Calculated properties

compound; symmetry; case; functional; remark; result; measured
Fe2CaP2; I4/mmm; same cell size and shape as BaFe2P2; r²SCAN; -; DOS within ~0.2 eV of EF 0.545 states/eV per atom; -
NbFeBa2O6; P4/mmm; -; GGA-PBEsol; not the ground state; "DOS within ~0.2 eV of EF 0.262 states/eV per atom; near-EF spin polarization -41.13 %; max. atomic spin moment ms 3.254 μ_B"; -
Hf2TiN3; Immm; +0.8% biaxial strain in the (001) plane; GGA-PBE; -; "DOS within ~0.2 eV of EF 0.393 states/eV per atom; strain energy 2.226 meV/atom; average in-plane stress (tensile positive) 4.124 GPa"; -
Rb; I41/amd; -; GGA-PBE; -; "DOS within ~0.2 eV of EF 0.883 states/eV per atom; mean Fermi velocity ⟨vF⟩ 6.275 10⁵ m/s"; -
Mg3SnSe2Te2; Pmmm; -; r²SCAN; -; DOS within ~0.2 eV of EF 0.044 states/eV per atom; -
Fe2PtCo; I4/mmm; -; GGA-PBEsol; -; "DOS within ~0.2 eV of EF 1.034 states/eV per atom; mean Fermi velocity ⟨vF⟩ 3.209 10⁵ m/s; near-EF spin polarization -39.78 %; max. atomic spin moment ms 2.640 μ_B; intraband plasma frequency ωp (isotropic average) 5.853 eV; Drude plasma frequency for light polarized in the basal plane 6.100 eV"; -
ZnMn2S3; Immm; under uniaxial strain of +3% in the [001] direction; LDA; not the ground state; "DOS within ~0.2 eV of EF 0.562 states/eV per atom; near-EF spin polarization -21.65 %; max. atomic spin moment ms 3.850 μ_B"; -
HfTiGe2; Cmmm; -; GGA-PBEsol; -; "DOS within ~0.2 eV of EF 0.511 states/eV per atom; mean Fermi velocity ⟨vF⟩ 3.648 10⁵ m/s"; -
Hf2Ti2NbN5; R3m; -; TPSS; -; DOS within ~0.2 eV of EF 0.365 states/eV per atom; -
MnP-type IrSi; Pnma; -; GGA-PBEsol; -; DOS within ~0.2 eV of EF 0.412 states/eV per atom; -
WNbSe3Te; P3m1; under biaxial strain of -1.5% in the (0001) plane; LDA; -; DOS within ~0.2 eV of EF 0.788 states/eV per atom; -
WTaTe4; -; 2D slab; GGA-PBEsol; -; DOS within ~0.2 eV of EF 0.672 states/eV per atom; -
L12 ScPt3; Pm-3m; -; r²SCAN; -; "DOS within ~0.2 eV of EF 0.667 states/eV per atom; arithmetic mean of the Voigt and Reuss shear moduli 100.6 GPa; polycrystalline Young's modulus (Hill) 261.8 GPa; c11 319.3 GPa; c12 169.5 GPa; c44 122.6 GPa"; -
Ni3Ge2; P-6m2; -; LDA; -; DOS within ~0.2 eV of EF 0.466 states/eV per atom; -
Pb2BiNbO6; P4/mmm; -; GGA-PBE; -; DOS within ~0.2 eV of EF 0.194 states/eV per atom; -
Ti3TaSi4; Pmmm; under biaxial strain of -1.2% in the (100) plane; GGA-PBEsol; -; DOS within ~0.2 eV of EF 0.559 states/eV per atom; -
SrRuO3; I4/mcm; +1% uniaxial strain along [110]; GGA-PBE; -; "DOS within ~0.2 eV of EF 0.448 states/eV per atom; near-EF spin polarization -35.62 %; max. atomic spin moment ms 1.309 μ_B; strain energy 0.832 meV/atom; uniaxial stress (tension positive) 2.255 GPa"; unstrained SrRuO3 (Pnma): ordered moment 1.4 μB (for Ru, neutron powder diffraction)
PdNi6; R-3; -; GGA-PBE; -; "DOS within ~0.2 eV of EF 1.712 states/eV per atom; near-EF spin polarization -80.07 %; max. atomic spin moment ms 0.688 μ_B"; -
RuMnAs; P-62m; under 3 GPa; GGA-PBEsol; -; "DOS within ~0.2 eV of EF 0.536 states/eV per atom; near-EF spin polarization -26.55 %; max. atomic spin moment ms 3.487 μ_B"; -
YPb3; Pm-3m; -; GGA-PBEsol; -; DOS within ~0.2 eV of EF 0.532 states/eV per atom; -
WSi2; P4/mmm; -; r²SCAN; -; DOS within ~0.2 eV of EF 0.489 states/eV per atom; -
NiPt2Si6; Immm; -; GGA-PBEsol; -; DOS within ~0.2 eV of EF 0.271 states/eV per atom; -
WMo3Ni2Pt2; Pmm2; on the lattice of WMo3Ir2Pt2; GGA-PBEsol; -; DOS within ~0.2 eV of EF 0.862 states/eV per atom; -
NbMoO5; I4mm; at 5 GPa; optB88-vdW; -; DOS within ~0.2 eV of EF 0.279 states/eV per atom; -
rock-salt VO; Fm-3m; -; LDA (VWN); "not the ground state; doubtful"; "DOS within ~0.2 eV of EF 1.232 states/eV per atom; mean Fermi velocity ⟨vF⟩ 4.261 10⁵ m/s"; -
Hg2AuBi; F-43m; -; PW91; -; "DOS within ~0.2 eV of EF 0.535 states/eV per atom; mean Fermi velocity ⟨vF⟩ 7.774 10⁵ m/s"; -
B2 AlRu; -; -; revPBE; -; "DOS within ~0.2 eV of EF 0.799 states/eV per atom; mean Fermi velocity ⟨vF⟩ 5.520 10⁵ m/s"; -
Ga2InSb2As; P3m1; -; revPBE+D3(BJ); -; DOS within ~0.2 eV of EF 0.062 states/eV per atom; -
SnAgNi2; Fm-3m; -; GGA-PBE; -; "DOS within ~0.2 eV of EF 0.584 states/eV per atom; mean Fermi velocity ⟨vF⟩ 6.029 10⁵ m/s; arithmetic mean of the Voigt and Reuss shear moduli 30.95 GPa; polycrystalline Young's modulus (Hill) 86.22 GPa; c11 144.5 GPa; c12 128.8 GPa"; -
YSi3; Pm-3m; at 10 GPa; GGA-PBE; doubtful; DOS within ~0.2 eV of EF 0.456 states/eV per atom; -
ordered TaSi0.5Ge1.5; Amm2; same cell size and shape as W2SiGe3; RPBE; -; DOS within ~0.2 eV of EF 0.272 states/eV per atom; -
FeSe; Fm-3m; under 3 GPa; r²SCAN; -; "DOS within ~0.2 eV of EF 1.523 states/eV per atom; mean Fermi velocity ⟨vF⟩ 2.064 10⁵ m/s; near-EF spin polarization -74.19 %; max. atomic spin moment ms 3.531 μ_B"; -